Pd$_2$EuSi$_2$ (I4/mmm) by DFT (r2SCAN) => local spin moment on Eu 6.71 μ_B
hexagonal close-packed Tm by rVV10 (remark: 4f moments left out) => net magnetic moment μ 0.00 μ_B/atom; vs lab value: saturation moment per atom = 7.14 μB (low-temperature saturation magnetization)
FeI2 (P-3m1) by DFT (LDA) => formation enthalpy 0.04 eV/atom; vs lab value: formation enthalpy = -116.4 kJ/mol (298 K)
NiGd (Cmcm) by LAK => local spin moment on Gd 7.24 μ_B, local spin moment on Ni 0.35 μ_B; vs lab value: ordered moment = 0.12 μB (for Ni, roughly, spin and orbital parts together, opposite to the Gd moments, at 25 K, by x-ray magnetic circular dichroism, on a polycrystal)
L21 InTiPd$_2$ by revPBE => net magnetic moment μ 0.00 μ_B/atom
HoFeO3 (Pnma) by HSE06+D3 (remark: in its own antiferromagnetic order; 4f moments left out) => net magnetic moment μ 0.00 μ_B/atom; vs lab value: saturation moment per atom = 0.0082 μB (orthoferrite, in a saturating field, weak ferromagnetic moment of canted antiferromagnet)
NbF5 (C2/m) by DFT (PBEsol) (remark: it relaxed far from the starting structure) => unit-cell parameter a 10.394 Å, b 15.048 Å, c-axis length 5.798 Å, beta 93.01 °; vs lab value: a = 9.486, b = 14.297, c = 4.989 Å (single crystal, 100 K, single-crystal XRD, on the paper's own axes)
YbB$_6$ (Pm-3m) by r2SCAN+D4 => formation enthalpy -0.50 eV/atom